{"formula": "BeCd2Hg2Te5", "sg": "P1", "xc": "PET-OMat-S (machine-learned potential)", "formation energy [eV/atom]": -0.3}
{"formula": "NbRh2Hg", "sg": "Fmmm", "xc": "PET-MAD-S 1.6 (machine-learned potential)", "highest zone-centre vibration of the computed cell [cm⁻¹]": 199.4}
{"formula": "CaAl2Si2-type BaCd2As2", "case": "under an applied pressure of 0.5 GPa", "xc": "PBEsol", "lowest optical phonon at the zone centre (negative if imaginary) [cm⁻¹]": 55.56, "mean lattice thermal conductivity at 300 K [W/(m K)]": 3.791, "lattice thermal conductivity across the c axis at 300 K [W/(m K)]": 4.247, "lattice thermal conductivity along the c axis at 300 K [W/(m K)]": 2.878, "mean lattice thermal conductivity at 300 K with a single isotope of each element [W/(m K)]": 3.829, "experiment": "BaCd2As2 (P-3m1) at ambient pressure: thermal conductivity = 2.83 W/(m K) (polycrystal, 295 K, laser flash), thermal conductivity = 2.8 W/(m K) (polycrystal, 300 K, less the electrons' part)"}
{"formula": "wurtzite MgSe", "sg": "P63mc", "case": "-3% biaxial strain in the (10-10) plane", "xc": "PBEsol", "energy relative to the unstrained cell [meV/atom]": 8.859, "mean in-plane stress, positive in tension [GPa]": -1.783}
{"formula": "ordered Sn0.4Si0.6", "sg": "Cm", "xc": "HSE12s", "volume [Å³/atom]": 25}
{"formula": "La2Fe2AlSiC", "sg": "Cm", "xc": "PBEsol", "volume [Å³/atom]": 17}
{"formula": "In4HgSeTe2", "sg": "P2/m", "case": "under an applied pressure of 2 GPa", "xc": "HSEsol", "computed band gap [eV]": 0.0}
{"formula": "r-BS", "sg": "R-3m", "xc": "r²SCAN+rVV10", "density [g/cm³]": 2.604, "mean distance to the nearest neighbour [Å]": 1.823, "lattice constant a [Å]": 3.048, "lattice constant c [Å]": 20.38, "shortest distance from B to another atom [Å]": 1.698, "experiment": "a = 3.059, c = 20.371 Å (rhombohedral r-BS, hexagonal setting, powder X-ray diffraction)"}